Calculated properties

Within HSE06@PBE, In3GaTeSe3 in P3m1 (-2% uniaxial strain along [0001]) is found to have a computed minimum vertical band gap of 0.788 eV.
Within PBE0@PBE, tetragonal YLuAl₂O₆ in No. 121 is found to have a computed minimum vertical band gap of 6.391 eV.
B1 PbS was studied in DFT-PBEsol, where its computed minimum vertical band gap equals 0.208 eV. Experimentally, PbS (Fm-3m) has a smallest direct gap of 0.41 eV (rocksalt, 300 K).
Within optB88-vdW, tetragonal ScAgZr₂O₆ in No. 121 is found to have a computed minimum vertical band gap of 2.136 eV.
Within GW (G0W0@PBE), α-LiAlO2 in R-3m is found to have a computed minimum vertical band gap of 9.019 eV.
Within DFT (LDA), CdZn3O4 in P3m1 is found to have a computed minimum vertical band gap of 0.186 eV. Experiment gives CdZn3O4 (alloy, P63mc) a band gap of 2.46 eV (film, near-band-edge luminescence).
Within hybrid DFT (HSE06), trigonal CdZnO₂ in No. 156 (ε_biax = -2% in the (0001) plane) is found to have a computed minimum vertical band gap of 1.420 eV.
Within HSE03, tetragonal Ba₂ZrTiO₆ in No. 99 (uniaxially strained by -1% along [100]) is found to have a computed minimum vertical band gap of 3.850 eV.
Within DFT (LDA), trigonal Te in No. 152 (uniaxially strained by +1.2% along [11̄00]) (remark: doubtful: the gap is so narrow that the bands may be crossed or inverted) is found to have a computed minimum vertical band gap of 0.078 eV. Measurements on unstrained Te (P3121) find a band gap of 0.33 eV (0 K, direct).
Within DFT-PBE, tetragonal Mg₅S₂Se₃ in No. 119 is found to have a computed minimum vertical band gap of 2.702 eV.
ZB InP was studied in GLLB-SC, where its computed minimum vertical band gap equals 1.368 eV. In experiments on it, the band gap is 1.42 eV (Varshni fit to 0 K).
Within PBE0@PBE, rhombohedral Li₈GeO₆ in No. 148 is found to have a computed minimum vertical band gap of 6.711 eV.
Within DFT (LDA), hexagonal GeSb₄Te₇ in No. 164 (ε_biax = -1.2% in the (0001) plane) is found to have a computed minimum vertical band gap of 0.311 eV.
perovskite MgGeO₃ (uniaxially strained by +1.5% along [001]) was studied in HSE06@PBE, where its computed minimum vertical band gap equals 4.573 eV. Measurements on unstrained MgGeO3 (Pbca) find an optical gap of 5.68 eV (polycrystal, 295 K, diffuse reflectance).
Within DFT-PBE, an atomically thin sheet of MoSe₂ is found to have a computed minimum vertical band gap of 1.444 eV.
Within DFT-PBEsol, Ag2Al2SeS3 in C2 (+3% biaxial strain in the (001) plane, other dimensions held) is found to have a computed minimum vertical band gap of 1.415 eV.
monoclinic Zn₂GeP₂Br₂ in No. 5 was studied in HSE06@PBE, where its computed minimum vertical band gap equals 1.242 eV.
monoclinic InGa₂AlO₆ in No. 8 (ε_biax = +0.75% in the (010) plane) was studied in HSE06@PBE, where its computed minimum vertical band gap equals 3.561 eV.
trigonal W₂MoS₆ in No. 156 was studied in HSE06@PBE, where its computed minimum vertical band gap equals 2.050 eV.
Within PBEsol+D3(BJ), rhombohedral InSbSe₂Te in No. 160 (remark: doubtful: the gap is so narrow that the bands may be crossed or inverted) is found to have a computed minimum vertical band gap of 0.912 eV.
Within DFT-PBE, rhombohedral MgSiN₂ in No. 166 is found to have a computed minimum vertical band gap of 4.786 eV. When MgSiN2 (Pna21) is measured, the smallest direct gap is 6.35 eV (film, optical transmittance).
Within PBE0@PBE, tetragonal CaAl₂ZrO₆ in No. 123 is found to have a computed minimum vertical band gap of 5.156 eV.
hexagonal NaO in No. 189 was studied in GW (G0W0@PBEsol), where its computed minimum vertical band gap equals 5.414 eV.
rhombohedral InGaZnO₄ in No. 160 (ε_biax = +0.8% in the (0001) plane) was studied in hybrid DFT (HSE06), where its computed minimum vertical band gap equals 2.776 eV. Experiment gives unstrained InGaZnO4 (R-3m) a band gap of 3.27 eV (powder, optical gap).
Within DFT (r2SCAN), trigonal In₄Ga₃AlN₈ in No. 156 is found to have a computed minimum vertical band gap of 0.305 eV.
cristobalite-type BPO₄ was studied in hybrid DFT (HSE06), where its computed minimum vertical band gap equals 9.371 eV.
Within GW (G0W0@PBE), Rb3Bi in Fm-3m (at 2 GPa) is found to have a computed minimum vertical band gap of 1.423 eV.
monoclinic Y₂ScInN₄ in No. 10 was studied in hybrid DFT (HSE06), where its computed minimum vertical band gap equals 1.845 eV.
AlB5N6 in Amm2 was studied in DFT (LDA), where its computed minimum vertical band gap equals 2.929 eV.
Within GW (G0W0@PBE), cubic NaBaF₃ in No. 221 is found to have a computed minimum vertical band gap of 9.427 eV.
orthorhombic LaLuAl₂O₆ in No. 51 (ε_biax = -3.6% in the (010) plane) was studied in PBE+D3(BJ), where its computed minimum vertical band gap equals 4.147 eV.
Within DFT (LDA), orthorhombic TaNbO₅ in No. 25 (uniaxially strained by -3% along [001]) is found to have a computed minimum vertical band gap of 2.359 eV.